First-principles data

With PBEsol, we obtain for Cr8Co6PdPt (space group P2/m) a bulk modulus of 219 GPa. Calculations on Au5Ni4 (space group C2/m) with mBEEF (remark: doubtful) yield a spin polarisation near the Fermi level of -58.21 %. Calculations on TaNbS4 (space group P2/m) with rev-vdW-DF2 yield a formation energy of -1.18 eV per atom. With vdW-DF-cx, we obtain for B19 MoRh (space group Pmma) (+2.4% uniaxial strain along [100], other dimensions held) a density of states within about 0.2 eV of the Fermi level of 0.807 states/eV per atom and a mean Fermi velocity of 5.055 10⁵ m/s. Calculations on WAu₄ (space group I4/m) with r2SCAN (remark: doubtful: the average over energy may be far from the value at the Fermi level itself, and can even change the other way) yield a density of states within about 0.2 eV of the Fermi level of 0.898 states/eV per atom. Calculations on SrTiP₂O₈ (space group C2/c) with r2SCAN (remark: doubtful) yield a hole mass (harmonic mean over directions) of 4.023 m_e. With TM, we obtain for A15 V₃Pt (at p = 3 GPa) a volume of 13.5 Å³ per atom. Experimentally, V3Pt (Pm-3n) at ambient pressure has a volume of 13.89 Å³/atom (diffraction). Calculations on TiSe2 (space group P42/mnm) with PBEsol+DMFT yield a theoretical band gap of 0.00 eV. In the lab, TiSe2 (1T, normal state (1x1x1), P-3m1) shows a band gap of 0.08 eV (300 K, ARPES). Calculations on FeCo₉Pt₂ (space group P3m1) with PET-OMat-S (machine-learned potential) yield a bulk modulus of 166 GPa. With HSE06, we obtain for delafossite silver indium oxide ((112̄0)-plane biaxial strain: -3%, cell clamped out of plane) a theoretical band gap of 1.83 eV. When unstrained AgInO2 (3-layer polytype, R-3m) is measured, the band gap is 2.05 eV (powder, diffuse reflectance). Calculations on Li₂AgF₃ (space group P3̄m1) with PET-MAD-S 1.6+D3(BJ) (machine-learned potential) yield a formation energy of -2.53 eV per atom. Calculations on La3Cu2O7 (space group I4/mmm) with r2SCAN yield a theoretical band gap of 0.00 eV. Calculations on Al4Bi2SeS (space group I-4m2) with SevenNet-0 (machine-learned potential) (remark: without LO-TO splitting) yield a highest zone-center phonon frequency of 261 cm⁻¹. With PBEsol, we obtain for TaNiCo₂ (space group P4/mmm) a volume of 11.7 Å³ per atom. With PBEsol, we obtain for chromium(III) sulfide (Cr₂S₃) (space group R3̄c) a largest spin moment on one atom of 2.188 μB. When Cr2S3 (β, R-3) is measured, the ordered moment is 1.82 μB (for Cr, 4.2 K, Cr III site). With r2SCAN+D3(BJ), we obtain for C₄Br₄S₃ (space group P1̄) a lowest optical phonon at the zone centre (negative if imaginary) of 21.90 cm⁻¹. With HSE06@PBE, we obtain for CuAu-ordered Ga₂PAs (-2% equibiaxial strain in (001)) a theoretical band gap of 1.64 eV. As measured, unstrained Ga2PAs (alloy, F-43m) has a band gap of 2.0 eV (300 K). With SevenNet-l3i5 (machine-learned potential), we obtain for LiRu3C (space group Pm-3m) a longitudinal speed of sound in a polycrystal of 6.076 km/s, a transverse speed of sound in a polycrystal of 2.229 km/s and an elastic Debye temperature of 322.3 K. With r2SCAN+D3(BJ), we obtain for Hf₂SnS₅Se (space group P3m1) (-3% equibiaxial strain in (0001)) a theoretical band gap of 0.44 eV. Calculations on Mg2Zn3Se3Te2 (space group R3m) with PBEsol yield a mean electron effective mass of 0.10 electron masses. Calculations on chalcopyrite AgAlSe2 (space group I-42d) (-1% uniaxial strain along [001]) with HSE06 yield a theoretical smallest direct gap of 2.333 eV, a median energy of the optical transitions of 6.603 eV, an energy relative to the unstrained cell of 0.242 meV/atom and a uniaxial stress, positive in tension of -0.292 GPa. Measurements on unstrained AgAlSe2 (I-42d) find a band gap of 2.55 eV. With OFR2, we obtain for Ta₇W (space group Cmmm) (ε_[100] = +2%, uniaxial) a density of states within about 0.2 eV of the Fermi level of 1.234 states/eV per atom. Calculations on Ba₂PbBi₂ (space group Cmc2₁) with r2SCAN yield a mean electron effective mass of 0.44 electron masses. With r2SCAN0, we obtain for Zr2TiS3Se3 (space group R3) (+0.5% uniaxial strain along [11-20]) a theoretical band gap of 1.90 eV. With SevenNet-l3i5 (machine-learned potential), we obtain for Cr₂Pt₃ (space group I4/mmm) a lowest optical phonon at the zone centre (negative if imaginary) of 54.44 cm⁻¹. Calculations on RuCo8 (space group I4/mmm) with r2SCAN (remark: doubtful) yield a reflectance at 589 nm of 64.28 %, a refractive index at 589 nm of 2.945, an extinction coefficient at 589 nm of 4.173, a refractive index at 193 nm of 1.041 and an extinction coefficient at 193 nm of 1.847. With PET-OMat-S (machine-learned potential), we obtain for Ag₂Al₅ (space group C2/m) a formation energy of -0.03 eV per atom. Calculations on Zr₂Se₃Te (space group C2/m) (ε_[010] = +1%, uniaxial) with rev-vdW-DF2 yield a volume of 26.7 Å³ per atom. With HSE06@PBE, we obtain for Ge₂N₂O (space group Imm2) (-1% equibiaxial strain in (100)) a theoretical band gap of 4.19 eV. Calculations on zircon-type ytterbium arsenate with HSE06 (remark: 4f levels left out) yield a theoretical band gap of 5.98 eV. Calculations on LaNi₂S₄ (space group I4₁/a) (↑↓↑↓ spin stacking of (001) planes) with optB88-vdW yield a net magnetic moment of 0.00 μB per atom. Calculations on PdFe4Co4Ni (space group P4mm) with PBEsol+DMFT yield a largest lasting moment of a d shell in the paramagnet of 2.432 μB and a largest instantaneous moment of a d shell of 2.684 μB.